MACE-MPA-0 (machine-learned potential) predicts that RuCoNiAl$_6$ (space group P3m1) has a shear modulus (Hill average) of 39.26 GPa, a Young's modulus (Hill average) of 105.2 GPa, an elastic constant C11 of 166.4 GPa, an elastic constant C12 of 83.31 GPa, an elastic constant C13 of 78.07 GPa and an elastic constant C33 of 170.7 GPa.
MACE-MPA-0 (machine-learned potential) gives Co3Pd2 (space group C2/m) a shear modulus (Hill average) of 78.29 GPa, a Young's modulus (Hill average) of 205.7 GPa, a Poisson's ratio (Hill average) of 0.313, a longitudinal speed of sound in a polycrystal of 5.376 km/s, a transverse speed of sound in a polycrystal of 2.802 km/s and an elastic Debye temperature of 397.2 K.
r2SCAN+D3(BJ) gives Al$_3$PSb$_2$ (space group Imm2) (at the lattice parameters of Ga$_3$PSb$_2$) a shear modulus (Hill average) of 38.17 GPa, a Young's modulus (Hill average) of 97.45 GPa, a Poisson's ratio (Hill average) of 0.277, a longitudinal speed of sound in a polycrystal of 5.640 km/s and a transverse speed of sound in a polycrystal of 3.134 km/s.
SevenNet-0+D3(BJ) (machine-learned potential) gives Cd$_2$ZnO$_3$ (space group Imm2) a shear modulus (Hill average) of 21.82 GPa, a Young's modulus (Hill average) of 61.44 GPa, a Poisson's ratio (Hill average) of 0.408, a longitudinal speed of sound in a polycrystal of 4.741 km/s, a transverse speed of sound in a polycrystal of 1.871 km/s and an elastic Debye temperature of 255.9 K.
PET-MAD-S 1.6 (machine-learned potential) predicts that ordered GaP$_{0.25}$Sb$_{0.75}$ (space group P$\bar{4}$3m) has a shear modulus (Hill average) of 32.14 GPa, a Young's modulus (Hill average) of 80.53 GPa, an elastic constant C11 of 83.60 GPa, an elastic constant C12 of 39.67 GPa and an elastic constant C44 of 41.47 GPa.
MACE-MPA-0+D3(BJ) (machine-learned potential) predicts that Li$_2$AsTaO$_6$ (space group R3) has a shear modulus (Hill average) of 50.38 GPa, a Young's modulus (Hill average) of 127.3 GPa, an elastic constant C11 of 243.4 GPa, an elastic constant C12 of 99.68 GPa, an elastic constant C13 of 17.29 GPa and an elastic constant C33 of 127.2 GPa.
PBEsol gives magnesium germanium arsenide (space group I$\bar{4}$2d) a shear modulus (Hill average) of 24.79 GPa, a Young's modulus (Hill average) of 65.02 GPa, an elastic constant C11 of 85.94 GPa, an elastic constant C12 of 44.11 GPa and an elastic constant C13 of 48.00 GPa.
MACE-MPA-0 (machine-learned potential) predicts that Hg$_3$PbTe$_4$ (space group Cm) has a shear modulus (Hill average) of 6.88 GPa, a Young's modulus (Hill average) of 17.96 GPa, a Poisson's ratio (Hill average) of 0.305, a longitudinal speed of sound in a polycrystal of 1.852 km/s, a transverse speed of sound in a polycrystal of 0.982 km/s and an elastic Debye temperature of 96.86 K.
PBE predicts that niobium mononitride (space group I4$_1$md) has a shear modulus (Hill average) of 232.9 GPa, a Young's modulus (Hill average) of 560.2 GPa, an elastic constant C11 of 687.1 GPa, an elastic constant C12 of 143.3 GPa and an elastic constant C13 of 139.5 GPa. In the lab, NbN (hexagonal epsilon, P63/mmc) shows a shear modulus of 201 GPa (ceramic, 300 K, ultrasonic measurements). In the lab, NbN (hexagonal) shows a Young's modulus of 480 GPa.
MACE-MPA-0 (machine-learned potential) predicts that Mo$_6$CoCu (space group Pm$\bar{3}$) has a shear modulus (Hill average) of 90.84 GPa, a Young's modulus (Hill average) of 244.3 GPa, an elastic constant C11 of 438.9 GPa, an elastic constant C12 of 174.4 GPa, an elastic constant C44 of 70.37 GPa and a Poisson's ratio (Hill average) of 0.345.
MACE-MPA-0 (machine-learned potential) gives Fe2CoPt (space group Cmmm) a shear modulus (Hill average) of 81.95 GPa, a Young's modulus (Hill average) of 217.3 GPa, a Poisson's ratio (Hill average) of 0.326, a longitudinal speed of sound in a polycrystal of 5.211 km/s, a transverse speed of sound in a polycrystal of 2.647 km/s and an elastic Debye temperature of 375.8 K.
MACE-MPA-0 (machine-learned potential) gives Zr2MoWSi8 (space group C222) a shear modulus (Hill average) of 105.1 GPa, a Young's modulus (Hill average) of 263.2 GPa, a Poisson's ratio (Hill average) of 0.252, a longitudinal speed of sound in a polycrystal of 7.069 km/s, a transverse speed of sound in a polycrystal of 4.071 km/s and an elastic Debye temperature of 545.9 K.
PET-OMAD-S+D3(BJ) (machine-learned potential) gives ordered InP$_{0.8}$As$_{0.2}$ (space group I$\bar{4}$) a shear modulus (Hill average) of 30.14 GPa, a Young's modulus (Hill average) of 78.58 GPa, an elastic constant C11 of 99.71 GPa, an elastic constant C12 of 45.89 GPa, an elastic constant C13 of 54.27 GPa and an elastic constant C33 of 91.69 GPa.
SevenNet-0 (machine-learned potential) predicts that Li$_2$VNbO$_6$ (space group R3) has a shear modulus (Hill average) of 18.55 GPa, a Young's modulus (Hill average) of 51.99 GPa, an elastic constant C11 of 144.0 GPa, an elastic constant C12 of 66.57 GPa, an elastic constant C13 of 51.02 GPa and an elastic constant C33 of 167.1 GPa.
MACE-MPA-0 (machine-learned potential) gives In$_2$GaAlS$_6$ (space group P$\bar{6}$m2) a shear modulus (Hill average) of 30.60 GPa, a Young's modulus (Hill average) of 81.64 GPa, an elastic constant C11 of 119.6 GPa, an elastic constant C12 of 80.50 GPa, an elastic constant C13 of 47.05 GPa and an elastic constant C33 of 149.8 GPa.
PET-MAD-S 1.6 (machine-learned potential) predicts that HfTi$_5$N$_6$ (space group P$\bar{6}$m2) has a shear modulus (Hill average) of 188.0 GPa, a Young's modulus (Hill average) of 452.7 GPa, an elastic constant C11 of 536.8 GPa, an elastic constant C12 of 124.1 GPa, an elastic constant C13 of 90.45 GPa and an elastic constant C33 of 609.4 GPa.
MACE-MPA-0 (machine-learned potential) gives K$_2$Ca$_2$AsBi (space group P4mm) (at the lattice parameters of K$_2$Ca$_2$AsSb) a shear modulus (Hill average) of 12.80 GPa, a Young's modulus (Hill average) of 33.10 GPa, an elastic constant C11 of 48.84 GPa, an elastic constant C12 of 12.11 GPa, an elastic constant C13 of 19.15 GPa and an elastic constant C33 of 41.01 GPa.
MACE-MPA-0 (machine-learned potential) predicts that TiCoPtRu (space group Pmmm) has a shear modulus (Hill average) of 105.5 GPa, a Young's modulus (Hill average) of 273.1 GPa, a Poisson's ratio (Hill average) of 0.294, a longitudinal speed of sound in a polycrystal of 5.474 km/s, a transverse speed of sound in a polycrystal of 2.956 km/s and an elastic Debye temperature of 409.0 K.
MACE-MPA-0 (machine-learned potential) gives Mg$_3$Co$_5$O$_8$ (space group P3m1) (remark: not the ground state) a shear modulus (Hill average) of 48.93 GPa, a Young's modulus (Hill average) of 131.5 GPa, an elastic constant C11 of 218.2 GPa, an elastic constant C12 of 124.2 GPa, an elastic constant C13 of 99.35 GPa and an elastic constant C33 of 188.4 GPa.
PBEsol predicts that inverse perovskite Sr$_3$SnO has a shear modulus (Hill average) of 39.24 GPa, a Young's modulus (Hill average) of 92.82 GPa, an elastic constant C11 of 97.64 GPa, an elastic constant C12 of 24.31 GPa and an elastic constant C44 of 41.06 GPa.
AM05 predicts that wurtzite cadmium telluride has a shear modulus (Hill average) of 12.55 GPa, a Young's modulus (Hill average) of 33.73 GPa, an elastic constant C11 of 54.85 GPa, an elastic constant C12 of 29.67 GPa and an elastic constant C13 of 23.79 GPa. In experiments on CdTe (F-43m), the shear modulus is 13.9 GPa (polycrystal). In experiments on CdTe (zincblende, F-43m), the Young's modulus is 37 GPa.
PET-OMat-S (machine-learned potential) gives MnNi2Sb (space group P42/mmc) (remark: not the ground state) a shear modulus (Hill average) of 30.22 GPa, a Young's modulus (Hill average) of 83.69 GPa, a highest zone-centre vibration of the computed cell of 237.8 cm⁻¹, an energy relative to the Fm-3m order of 133.0 meV/atom, a Poisson's ratio (Hill average) of 0.385 and a longitudinal speed of sound in a polycrystal of 4.357 km/s.
PBE predicts that ordered In$_{0.5}$Al$_{0.5}$Sb (space group R3m) (at the lattice parameters of GaAlSb$_2$) has a shear modulus (Hill average) of 23.71 GPa, a Young's modulus (Hill average) of 63.42 GPa, an elastic constant C11 of 101.7 GPa, an elastic constant C12 of 48.88 GPa and an elastic constant C13 of 44.08 GPa.
PET-MAD-S 1.6 (machine-learned potential) predicts that In$_4$GaN$_2$As$_3$ (space group R3m) has a shear modulus (Hill average) of 33.46 GPa, a Young's modulus (Hill average) of 87.65 GPa, an elastic constant C11 of 124.5 GPa, an elastic constant C12 of 49.85 GPa, an elastic constant C13 of 46.50 GPa and an elastic constant C33 of 160.6 GPa.